Within PBEsol, magnesium orthogermanate (I-42d, no. 122) ((001)-plane biaxial strain: -1.5%) is found to have a volume per atom of 11.9 A^3/atom. Measurements on unstrained Mg2GeO4 (Fd-3m) find a volume of 10.01 Å³/atom (diffraction).
Within PET-OMat-S+D3(BJ) (machine-learned potential), GaSc5N6 (P4/mmm, no. 123) is found to have a volume per atom of 11.0 A^3/atom.